Compound & Symmetry & Functional & Result & experiment \\
\hline
BaGa$_{2}$Ge$_{2}$O$_{8}$ & #14 & HSE06+D3 & mean atomic volume 15.4 Å3/atom & volume 15.61 Å³/atom (diffraction) \\
NaB15 & Imma & optB86b-vdW & a-axis lattice constant 5.841 angstrom; lattice parameter b 10.286 angstrom; length of lattice vector c 8.434 angstrom & a = 5.847, b = 10.298, c = 8.415 Å (diffraction, on the paper's own axes) \\